Calculated properties

r2SCAN gives antifluorite dimagnesium silicide (+0.8% [111] uniaxial strain) a lowest optical phonon at the zone centre (negative if imaginary) of 263.0 cm⁻¹.
MACE-MPA-0 (machine-learned potential) predicts that rhombohedral ordered In0.8Ga0.2Sb [R-3m, no. 166] has a bulk modulus of 46 GPa.
Experiment gives Co2FeSi (Fm-3m) an ordered moment of 2.6 μB (L2_1 full Heusler, for Fe, 300 K, XMCD at L2). WC gives cubic Co2FeSi [Fm-3m, no. 225] a mean Fermi velocity of 2.117 10⁵ m/s, a spin polarisation near the Fermi level of -69.77 % and a largest spin moment on one atom of 2.641 μB.
In the lab, SrB6 (Pm-3m) shows a formation enthalpy of -50.4 kcal/mol (298 K). HSE06 predicts that cubic strontium boride [Pm-3m, no. 221] has an energy of formation of -0.48 eV/atom.
HSE06 predicts that cubic Rb2InBiI6 [Fm-3m, no. 225] has a theoretical smallest direct gap of 0.851 eV and a median energy of the optical transitions of 2.891 eV.
PBEsol+DMFT gives cubic NiAgAs [F-43m, no. 216] a largest lasting moment of a d shell in the paramagnet of 0.109 μB, a largest instantaneous moment of a d shell of 0.996 μB and a mass enhancement of the quasiparticles of 1.339.
r2SCAN gives orthorhombic AlBiSe [Pnma, no. 62] (keeping the AlBiTe lattice) a theoretical band gap of 1.38 eV.
r2SCAN+D3(BJ) predicts that W3MoSe6Te2 [Pmm2] has a lattice constant a of 3.359 Å, a lattice constant b of 13.41 Å, a lattice constant c of 5.811 Å, a density of 8.735 g/cm³ and a mean distance to the nearest neighbour of 2.561 Å.
PET-OMat-S (machine-learned potential) gives Nb6Si2BC [C2/m] a shear modulus (Hill average) of 126.3 GPa, a Young's modulus (Hill average) of 314.6 GPa, a Poisson's ratio (Hill average) of 0.245, a longitudinal speed of sound in a polycrystal of 7.255 km/s, a transverse speed of sound in a polycrystal of 4.215 km/s and an elastic Debye temperature of 566.4 K.
r2SCAN+rVV10 gives rhombohedral CaPtGe2 [R-3m, no. 166] (keeping the BaPtGe2 lattice) a density of states within about 0.2 eV of the Fermi level of 0.309 states/eV per atom and a mean Fermi velocity of 7.444 10⁵ m/s.
PBEsol gives Ga5Sb3As2 [C2] an onset of strong absorption (10 per μm) of 1.444 eV, a reflectance at 589 nm of 43.89 %, a refractive index at 589 nm of 4.013, an extinction coefficient at 589 nm of 1.865, a refractive index at 193 nm of 0.819 and an extinction coefficient at 193 nm of 2.358.
PBEsol predicts that trigonal lutetium oxyselenide [P-3m1, no. 164] has an energy of formation of -3.10 eV/atom.
HSEsol predicts that tetragonal Rh6IrPt [P4/mmm, no. 123] has a density of states within about 0.2 eV of the Fermi level of 0.781 states/eV per atom.
r2SCAN gives hexagonal CuCoS2 [P63/mmc, no. 194] a theoretical smallest direct gap of 0.912 eV.
GW (G₀W₀@r2SCAN) predicts that weberite-type La3NbO7 [Pnma, no. 62] has a theoretical smallest direct gap of 4.772 eV.
AM05 gives trigonal niobium subcarbide [P-3m1, no. 164] a lowest optical phonon at the zone centre (negative if imaginary) of 159.0 cm⁻¹.